First-principles data

We ran PET-MAD-S 1.6 (machine-learned potential) on Ca4PoTe3 (space group Pm-3m) and found that its formation energy is -1.86 eV atom⁻¹.
When ordered Mg0.5Zn0.5O (space group P3m1) ((0001) biaxial strain, ε = +2%) is calculated with PET-OMat-S (machine-learned potential), the V/N is 12.5 Å^3/atom.
We ran r2SCAN on WPtRh (space group I4mm) and found that its product of resistivity and electron mean free path along the c direction is 18.03 10⁻¹⁶ Ω m².
We ran r2SCAN+SOC on YNiAuZn (space group R3m) (+0.75% biaxial strain in the (0001) plane) and found that its V/N is 18.4 Å^3/atom.
When KPbSb (space group P4/nmm) is calculated with LDA, the V/N is 35.7 Å^3/atom.
We ran HSE06 on dimolybdenum carbide (Mo2C) (space group R-3m) and found that its computed energy gap is 0.00 eV. When Mo2C (phase not stated) is measured, the band gap is 0 eV (a metal, no gap).
When NbNi3 (space group Pm-3m) is calculated with optPBE-vdW, the computed energy gap is 0.00 eV.
When Mg2LaAg (space group F-43m) is calculated with optB86b-vdW, the formation energy is -0.19 eV atom⁻¹.
We ran rVV10 on BaIn2TeSe3 (space group C2) ((100) biaxial strain, ε = -2%) and found that its computed minimum vertical band gap is 1.667 eV.
We ran HSE06 on PdTeSe (space group P3m1) and found that its V/N is 22.0 Å^3/atom.
When CdZn7Se2Te6 (space group Pmm2) ((010) biaxial strain, ε = +1.6%) is calculated with PBEsol (remark: doubtful), the static dielectric constant κ is 12.0.
When Sr2RuN2 (space group I4/mmm) is calculated with PBEsol (remark: without LO-TO splitting), the maximum zone-center phonon frequency (no LO-TO splitting) is 819 cm-1.
When HfGeS (space group P4/nmm) is calculated with PET-OMat-S (machine-learned potential), the V/N is 17.5 Å^3/atom. In experiments on HfGeS (P4/nmm), the volume is 17.25 Å³/atom (diffraction).
When CeAg2Ga (space group Fm-3m) is calculated with r2SCAN (remark: without LO-TO splitting), the maximum zone-center phonon frequency (no LO-TO splitting) is 142 cm-1.
When trigonal barium disilicide ((0001) biaxial strain, ε = +1.5%) is calculated with HSEsol, the mean density of states in a window of roughly ±0.2 eV centred on E_F is 0.227 states/eV per atom, the mean carrier speed at the Fermi energy is 6.213 10⁵ m/s, the energy relative to the unstrained structure is 5.095 meV/atom and the ⟨σ_∥⟩ (tension positive) is 2.145 GPa.
When NbIr3 (space group Pm-3m) (uniaxial strain ∥ [111]: +2%) is calculated with r2SCAN, the min. optical phonon freq. at Γ (imag. as negative) is 123.6 cm-1.